First-principles data

T′-La4Ni3O8 was studied in r2SCAN+rVV10, where its bulk modulus B0 equals 154 GPa. As measured, La4Ni3O8 (I4/mmm) has a bulk modulus of 134 GPa (synchrotron powder XRD in a diamond anvil cell). Within HSEsol, K2PtCl6-type Rb2TeCl6 is found to have a volume per atom of 29.8 A^3/atom. In the lab, Rb2TeCl6 (Fm-3m) shows a volume of 29.77 Å³/atom (diffraction). Within r2SCAN, monoclinic LiTi3O5 (Cm) is found to have a volume per atom of 9.6 A^3/atom. rhombohedral Gd7Pt6Bi7 (R3) was studied in r2SCAN, where its enthalpy of formation equals -1.10 eV per atom. Within r2SCAN, Ge3O4F4 (P2/m) is found to have an enthalpy of formation of -2.11 eV per atom. Within r2SCAN+rVV10, monoclinic NiIrPS3 (P21) is found to have an E(lowest non-altermagnetic order) − E(lowest altermagnetic order) of 8.8 meV per magnetic atom, a mean altermagnetic band splitting of 0.117 eV and a max. AM spin splitting of 0.40 eV. Within r2SCAN+rVV10, SnTaS3 (Pnma) is found to have a calculated VBM–CBM gap of 0.00 eV. Ni3Fe3Se5S3 (Cm) was studied in r2SCAN, where its volume per atom equals 18.1 A^3/atom. tetragonal HgAl2Te4 (I-4) was studied in r2SCAN+rVV10, where its volume per atom equals 32.1 A^3/atom. Within r2SCAN, tetragonal MnCo2 (P4/mmm) is found to have a maximum local magnetic moment of 3.30 Bohr magnetons, a μ_0M_s of 2.29 T, a magnitude of the spin polarisation of the Fermi-level density of states of 11 % and an energy of the lowest non-ferromagnetic order relative to the ferromagnetic state of 156 meV per magnetic atom. Within PBE, triclinic Be7Se2Br10 (P1) is found to have a volume per atom of 26.9 A^3/atom. Within r2SCAN, tetragonal Ba2CoH5 (I4mm) is found to have a magnetic moment per atom of 0.00 μB per atom. tetragonal Li2LaScO4 (I-4m2) was studied in r2SCAN, where its calculated density equals 4.17 g/cm³ and its ΔE vs. competing phases equals 156 meV per atom. Within G0W0 from r2SCAN, before the exciton, elpasolite Cs2KScCl6 is found to have a calculated G₀W₀ quasiparticle gap (excitonic effects neglected) of 7.70 eV. Within r2SCAN+rVV10, LiBaSb (P63/mmc) is found to have an enthalpy of formation of -1.15 eV per atom. Sr2MnPoO6 (P21/c) was studied in r2SCAN+U, where its maximum local magnetic moment equals 2.79 Bohr magnetons, its μ_0M_s equals 0.00 T and its energy of the lowest non-ferromagnetic order relative to the ferromagnetic state equals -20 meV per magnetic atom.